Computed values

## Al1 Cu1 Mg4 [I422]
r²SCAN results
electronic density of states near the Fermi level (within about 0.2 eV): 0.374 states/eV per atom
Drude ħω_p (rms average over x, y and z): 6.317 eV
Drude plasma frequency for light polarized in the basal plane: 6.478 eV
Drude plasma energy ħω_p along the c axis: 5.984 eV
orientationally averaged ρλ figure of merit: 11.29 10⁻¹⁶ Ω m²
resistivity–mean free path product in the basal plane: 10.71 10⁻¹⁶ Ω m²

## wurtzite GaAs [P63mc], -3% biaxial strain in the (11-20) plane
HSE results
remark: without LO-TO splitting
maximum zone-center phonon frequency (no LO-TO splitting): 284 cm⁻¹
measured: GaAs (P63mc): highest zone-centre phonon = 267 cm⁻¹ (nanostructure, Raman scattering at room temperature)

## Bi2 F1 Lu1 O4 [C2/m]
r2SCAN+D3(BJ)-ATM results
volume per atom: 14.2 Å^3/atom

## As2 In4 N1 P1 [P-4m2]
PET-OMAD-S (machine-learned potential) results
C44: 35.31 GPa
Poisson's ratio from the Hill-averaged bulk and shear moduli: 0.314
hardness (Vickers, empirical estimate): 4.490 GPa
longitudinal acoustic velocity (polycrystalline average): 4.389 km/s
S-wave velocity of the polycrystalline material: 2.284 km/s
elastic Debye temperature θD: 264.5 K

## Ti3Mo2Rh [P4/mmm]
GGA-PBEsol results
remark: without LO-TO splitting
maximum zone-center phonon frequency (no LO-TO splitting): 299 cm⁻¹

## Au1 Pd3 [I4/mmm], (100) in-plane biaxial strain of -0.75%
PET-OMat-S (machine-learned potential) results
volume per atom: 15.9 Å^3/atom

## B1 La1 Ru2 Si2 [P4/mmm], at the lattice parameters of LaRu2Al2B
optB88-vdW results
electronic density of states near the Fermi level (within about 0.2 eV): 0.488 states/eV per atom

## Ag2 Al3 Ni1 [P4/mmm]
GGA-PBEsol results
lowest Γ-point phonon frequency excluding acoustic modes (imaginary reported as negative): 67.15 cm⁻¹

## Al2 Ga3 P6 Tl1 [P3m1]
r²SCAN results
remark: doubtful
average electron effective mass: 0.36 mₑ

## Na1 P1 Zn1 [P-6m2]
AM05 results
remark: without LO-TO splitting
maximum zone-center phonon frequency (no LO-TO splitting): 348 cm⁻¹

## Al2 C2 Ta3 Zr1 [P3m1]
PET-OMAD-S (machine-learned potential) results
remark: without LO-TO splitting
maximum zone-center phonon frequency (no LO-TO splitting): 672 cm⁻¹

## tau-MnAl [P4/mmm], -2.4% biaxial strain in the (110) plane, other dimensions held
GGA-PBEsol results
lowest Γ-point phonon frequency excluding acoustic modes (imaginary reported as negative): 309.6 cm⁻¹

## Al5 N4 P1 [Imm2]
PET-OMAD-S (machine-learned potential) results
volume per atom: 11.9 Å^3/atom

## Ag1 Hf5 [P4/mmm]
MS2 results
electronic density of states near the Fermi level (within about 0.2 eV): 1.006 states/eV per atom

## Ga1 Ge1 Mo4 [P4/mmm]
HISS+SOC results
calculated bandgap: 0.00 eV

## Hg1 Se1 Te2 Zn2 [Imm2]
r²SCAN results
remark: without LO-TO splitting
maximum zone-center phonon frequency (no LO-TO splitting): 213 cm⁻¹